Formula & Space group & Case & Method & Remark & Result & lab value \\
\hline
TaBO$_4$ (tantalum borate) & I4$_1$/amd, no. 141 & - & DFT (r2SCAN) & - & vibrational Helmholtz energy A$_{vib}$ at 50 K 101 meV/atom; vibrational Helmholtz energy A$_{vib}$ at 100 K 101 meV/atom; vibrational Helmholtz energy A$_{vib}$ at 200 K 96 meV/atom; vibrational Helmholtz energy A$_{vib}$ at 298 K 87 meV/atom; vibrational Helmholtz energy A$_{vib}$ at 600 K 29 meV/atom; vibrational Helmholtz energy A$_{vib}$ at 1000 K -98 meV/atom & - \\
Ce$_2$SeF$_4$ & R$\bar{3}$m, no. 166 & - & r2SCAN+U & - & wavenumber shift per unit pressure of the highest-lying mode 6.0 cm-1/GPa; −d ln ω$_{max}$/d ln V 1.67; smallest Gruneisen parameter of phonon modes at 50 cm-1 and above 0.19; bulk modulus (K) 100 GPa & - \\
CuSeO$_4$ (copper selenate) & P2$_1$/m, no. 11 & at 300 K & DFT (r2SCAN) & - & cubic anharmonic force as a percentage of the harmonic force at classical thermal displacements 16; Γ$_{4ph}$ as a percentage of Γ$_{total}$ for heat-carrying phonons 14; percentage of lattice thermal conductivity from wave-like tunnelling 7 & - \\
La$_2$SrF$_8$ & Cm, no. 8 & electron carriers & r2SCAN + spin-orbit coupling & The electrons are so heavy that they may hop rather than move in bands, which the calculation assumes & absolute Seebeck coefficient S(T = 300 K) at doping level N = 1e+18 cm⁻³ -903 μV/K; absolute Seebeck coefficient S(T = 300 K) at doping level N = 1e+19 cm⁻³ -705 μV/K; absolute Seebeck coefficient S(T = 300 K) at doping level N = 1e+20 cm⁻³ -506 μV/K; absolute Seebeck coefficient S(T = 300 K) at doping level N = 1e+21 cm⁻³ -308 μV/K & - \\
GaBaH$_5$ & P2$_1$, no. 4 & p-type conduction & HSE06 + spin-orbit coupling & - & maximum PF/τ at room temperature 3.7 ×10¹⁰ W/(m K² s); maximum PF/τ at 600 K 9.1 ×10¹⁰ W/(m K² s); maximum PF/τ at 900 K 14 ×10¹⁰ W/(m K² s) & - \\
Cs2LiNbS4 & P-1 & - & r2SCAN+rVV10 & - & root-mean-square displacement of Cs along one axis at 298 K 0.168 Å; root-mean-square displacement of Li along one axis at 298 K 0.167 Å; root-mean-square displacement of Nb along one axis at 298 K 0.121 Å; root-mean-square displacement of S along one axis at 298 K 0.158 Å & - \\
AlCuP$_2$S$_6$ & R3, no. 146 & at 600 K & r2SCAN+rVV10 & - & grain-interior phonon thermal conductivity parallel to a at 100 nm grain size 2.4 W/(m K); b-axis κ$_{ph}$ within one 100 nm crystallite 2.4 W/(m K); lattice thermal conductivity κ$_L$ of an individual 100 nm crystallite along the c axis 0.43 W/(m K) & - \\
HfZr3O8 & I-42m & holes & r2SCAN + spin-orbit coupling & - & absolute Seebeck coefficient S(T = 900 K) at doping level N = 1e+18 cm⁻³ 900 μV/K; absolute Seebeck coefficient S(T = 900 K) at doping level N = 1e+19 cm⁻³ 702 μV/K; absolute Seebeck coefficient S(T = 900 K) at doping level N = 1e+20 cm⁻³ 504 μV/K; absolute Seebeck coefficient S(T = 900 K) at doping level N = 1e+21 cm⁻³ 307 μV/K & - \\
Co3FeO8 & Cc & - & r2SCAN+U & may be too low, without LO-TO splitting & upper limit of the phonon spectrum 683 cm⁻¹ & - \\
BeB$_2$C$_2$ & Pmmn, no. 59 & at 600 K & DFT (r2SCAN) & - & lattice thermal conductivity along the a axis 68 W/(m K); lattice thermal conductivity along the b axis 15 W/(m K); lattice thermal conductivity κ$_l$ in the c direction 66 W/(m K) & - \\
Gd2Si2O7 & P21/c & - & DFT (r2SCAN) & - & V/N 13.3 A^3/atom & Gd2Si2O7 (P-1): volume = 12.29 Å³/atom (diffraction) \\
zinc-blende GeSi & F-43m & at 600 K & DFT (r2SCAN) & - & cubic anharmonic force as a percentage of the harmonic force at classical thermal displacements 20; Γ$_{4ph}$ as a percentage of Γ$_{total}$ for heat-carrying phonons 26; percentage of lattice thermal conductivity from wave-like tunnelling 0.00 & - \\